ceria (CeO2) in Fm-3m, structure relaxed at the r²SCAN level by r²SCAN with independent particles and r²SCAN's gap, at 589 nm -> RI 3.15, linear birefringence 0.000; vs experimental value: refractive index 2.33 (mean index)
cuprostibite (Cu2Sb) by r²SCAN+D3 -> volume 15.7 Å3/atom; vs experimental value: volume 16.28 Å³/atom (diffraction)
spodumene (AlLiSi2O6) by BLYP -> unit cell dimension a 9.719 Å, length of lattice vector b 8.540 Å, c-axis lattice parameter 5.305 Å, angle β between lattice vectors a and c 111.09 deg; vs experimental value: a = 9.465, b = 8.393, c = 5.219 Å (single crystal, single-crystal XRD at ambient pressure, on the paper's own axes)
M'-YTaO4 in P2/c by PBE+D3 -> volume 12.3 Å3/atom; vs experimental value: volume 12.25 Å³/atom (diffraction)
cubic SnCsCl3 in Pm-3m, based on the r²SCAN-rVV10 crystal structure by an optimally tuned hybrid with spin-orbit coupling -> calculated E_gap 1.21 eV; vs experimental value: band gap 2.83 eV (cubic perovskite, powder, 300 K, UV-visible diffuse reflectance)
FeKO2 in Pbca by vdW-DF3-opt2 -> spin magnetic moment of Fe 3.14 μ_B; vs experimental value: ordered moment 3.91 μB (for Fe)
rock-salt CaSe in Fm-3m by r²SCAN -> zone-center TO phonon frequency 179 1/cm; vs experimental value: zone-centre TO phonon 168 cm⁻¹
MnBi2Te4 in R-3m by HSEsol -> E_f -0.37 eV per atom
rock-salt NbC in Fm-3m by vdW-DF2 -> unit cell dimension a 4.569 Å; vs experimental value: a = 4.47 Å (fcc, 298 K)
Cr23C6 in Fm-3m by optB86b-vdW -> E_f -0.12 eV per atom; vs experimental value: formation enthalpy -364.84 kJ/mol, or -0.13039 eV/atom
NaLiHSiB3O8 in P21/c by optB88-vdW -> E_f -2.51 eV per atom
powellite (MoCaO4) by GGA-PBEsol -> highest Γ-point phonon frequency including LO-TO splitting 900 1/cm
FeI2 in P-3m1, on the r2SCAN+U+rVV10 structure by HSE -> calculated E_gap 2.46 eV
Hg3Cs2I8 in Cm by revPBE+D3 (remark: it relaxed far from the starting structure) -> E_f -0.67 eV per atom
mixed-valence perovskite AuCsI3 by r²SCANh -> calculated Eg (direct) 1.26 eV; vs experimental value: band gap 1.06 eV (powder, optical absorption edge)
rhombohedral CsGeI3 by optB86b-vdW -> volume 41.9 Å3/atom; vs experimental value: volume 42.79 Å³/atom (293 K, diffraction)
marokite (Mn2CaO4) by r²SCAN+U -> volume 10.9 Å3/atom; vs experimental value: volume 10.89 Å³/atom (293 K, diffraction)
MnCoNiLi3O6 in C2 by rev-vdW-DF2 -> calculated E_gap 0.75 eV
CeB6 in Pm-3m by vdW-DF-cx -> E_f -0.51 eV per atom; vs experimental value: formation enthalpy -0.5206 eV/atom (298 K)
Ti2SrBaO6 in Fm-3m by r²SCAN -> unit cell dimension a 7.905 Å
Al2Ce in Fd-3m by HSEsol -> spin magnetic moment of Ce 1.11 μ_B; vs experimental value: ordered moment 0.53 μB (for Ce)
CsYCdSe3 in Cmcm by r²SCAN+D3 -> unit cell dimension a 4.247 Å, length of lattice vector b 15.872 Å, c-axis lattice parameter 11.098 Å; vs experimental value: a = 4.239, b = 15.819, c = 11.064 Å (153 K, diffraction, on the paper's own axes)
CdSb in Pbca, based on the r²SCAN-rVV10 crystal structure by HSE06 with spin-orbit coupling -> calculated E_gap 0.50 eV; vs experimental value: band gap 0.5 eV
chalcopyrite GaCuS2 by LDA (remark: without LO-TO splitting) -> highest-frequency Γ mode without LO–TO splitting 367 1/cm; vs experimental value: highest zone-centre phonon 372 cm⁻¹ (chalcopyrite, Raman spectroscopy)
Na2Ti2As2O in I4/mmm by LDA -> E_f -1.37 eV per atom
double perovskite NbAlCa2O6 by GGA-PBE -> εs 27.2; vs experimental value: static permittivity 30 (dielectric resonator)
antifluorite Mg2Ge in Fm-3m by r²SCAN+D4 -> speed of sound for longitudinal waves 6.29 km s⁻¹, S-wave velocity VS 4.01 km s⁻¹, θD 473 K; vs experimental value: Debye temperature 492 K (from elastic constants measured by sound velocities at 80-300 K)
Fe2SrAs2 in I4/mmm by revPBE+D3 (remark: the same as without the splitting, since it is a metal in revPBE+D3) -> highest Γ-point phonon frequency including LO-TO splitting 303 1/cm
SrHI3O9 in P21/c, on the r2SCAN structure by HISS -> calculated E_gap 5.23 eV
MgB4 in Pnma by r²SCAN -> volume 8.9 Å3/atom; vs experimental value: volume 9.04 Å³/atom (diffraction)
InBa3S4Cl in I4/mcm by r²SCAN0 -> E_f -2.20 eV per atom
SrNa2GeS4 in R3c by r²SCANh -> calculated Eg (direct) 3.87 eV; vs experimental value: band gap 3.8 eV (powder, optical absorption edge)